First-principles data

beta-InSe (space group P63/mmc) by B1WC => theoretical largest eigenvalue gap in the neighborhood of the Fermi level 1.231 eV, theoretical energy separation between the highest filled and lowest empty states 1.231 eV [lab value: band gap 1.34 eV (single crystal, 17 K, optical absorption edge)]
corundum-type indium oxide, P replacing O, 1 in 18 by DD-r2SCANH => theoretical largest eigenvalue gap in the neighborhood of the Fermi level 1.530 eV, theoretical energy separation between the highest filled and lowest empty states 1.530 eV, net μ_spin per cell 1 μ_B, maximum local spin moment 0.550 μ_B [lab value: undoped In2O3 (corundum type, R-3c): band gap 3.0 eV (approximate)]